Crystal; Symmetry; System; Theory; Atomic volume [Å³ per atom]; observed
Y2MoO2; No. 139; -; DFT (PBEsol); 18.2; -
Sr2GaNbO6; No. 225; -; DFT (r2SCAN); 12.3; -
MnRh; Pm-3m; -; DFT (PBEsol); 13.3; volume = 14.10 Å³/atom (diffraction)
CrWB8; No. 10; 1 + 1 superlattice; DFT (PBEsol); 7.9; -